La<sub>4</sub>Ca<sub>3</sub>O<sub>9</sub> (Cc, No. 9) was studied in r2SCAN, where its volume per atom equals 14.9 Å3/atom.
Within r2SCAN, PdW<sub>31</sub> (Fm-3m, No. 225) is found to have a volume per atom of 15.9 Å3/atom.
Within HSEsol, RuTeSe (P2<sub>1</sub>3, No. 198) is found to have a volume per atom of 19.1 Å3/atom.
Within r2SCAN, Pd<sub>2</sub>Te<sub>3</sub> (R-3m, No. 166) is found to have a volume per atom of 24.2 Å3/atom.
zinc-blende InAs (F-43m) was studied in r2SCAN, where its volume per atom equals 28.5 Å3/atom. In experiments on it, the volume is 27.79 Å³/atom (diffraction).
Within r2SCAN, Co<sub>5</sub>TaSc<sub>2</sub>B<sub>2</sub> (P4/mbm, No. 127) is found to have a volume per atom of 11.7 Å3/atom.
Within r2SCAN+rVV10, Tl<sub>5</sub>Te<sub>3</sub> (I4/mcm, No. 140) is found to have a volume per atom of 31.7 Å3/atom. In the lab, it shows a volume of 31.37 Å³/atom (diffraction).
manganese(II) selenite (P2<sub>1</sub>/c, No. 14) was studied in r2SCAN+U, where its volume per atom equals 14.5 Å3/atom. Experimentally, MnSeO3 (P21/c) has a volume of 14.35 Å³/atom (293 K, diffraction).
Within r2SCAN, SrBa<sub>2</sub>TeO<sub>6</sub> (Fm-3m, No. 225) is found to have a volume per atom of 15.9 Å3/atom.
Within r2SCAN, Fe<sub>2</sub>Zr<sub>3</sub>Si<sub>3</sub> (Cmcm, No. 63) is found to have a volume per atom of 16.0 Å3/atom.
Nb<sub>36</sub>LiB<sub>24</sub> (P4/m, No. 83) (spin polarisation off) was studied in r2SCAN, where its volume per atom equals 12.6 Å3/atom.
Sc<sub>3</sub>Sb<sub>2</sub>Se (P-3m1, No. 164) was studied in r2SCAN+rVV10, where its volume per atom equals 23.4 Å3/atom.
Within r2SCAN, Ga<sub>8</sub>Si<sub>7</sub>CO<sub>28</sub> (P1, No. 1) is found to have a volume per atom of 10.7 Å3/atom.
Within r2SCAN, Ga<sub>2</sub>GeO<sub>5</sub> (Pnnm, No. 58) is found to have a volume per atom of 12.3 Å3/atom.
Hf<sub>2</sub>MgN<sub>3</sub> (Pnma, No. 62) was studied in r2SCAN+rVV10, where its volume per atom equals 11.1 Å3/atom.
Within r2SCAN, NaTlBaO3 (Cc) is found to have a volume per atom of 16.3 Å3/atom.
Cs<sub>6</sub>SI<sub>4</sub> (R-3c, No. 167) was studied in r2SCAN+rVV10, where its volume per atom equals 51.7 Å3/atom.
Pt<sub>5</sub>Tl<sub>2</sub>S<sub>6</sub> (P2<sub>1</sub>/c, No. 14) was studied in r2SCAN, where its volume per atom equals 21.0 Å3/atom.
Within r2SCAN, Ta3CoAl2C (Fd-3m) is found to have a volume per atom of 13.7 Å3/atom.
Within r2SCAN+U, Sr<sub>2</sub>Cr<sub>2</sub>F<sub>10</sub>·H<sub>2</sub>O (Cmce, No. 64) is found to have a volume per atom of 12.1 Å3/atom. Experimentally, it has a volume of 12.13 Å³/atom (295 K, diffraction).
Within r2SCAN+rVV10, trigonal platinum dibismuthide (P31m, No. 157) is found to have a volume per atom of 26.0 Å3/atom. Measurements on PtBi2 (Pa-3) find a volume of 25.09 Å³/atom (diffraction).
PdCoSb<sub>2</sub> (P-3m1, No. 164) was studied in r2SCAN, where its volume per atom equals 18.5 Å3/atom.
YSb<sub>3</sub>Te<sub>6</sub> (R3m, No. 160) was studied in r2SCAN, where its volume per atom equals 34.3 Å3/atom.
Within r2SCAN, monoclinic KGdW is found to have a volume per atom of 13.4 Å3/atom.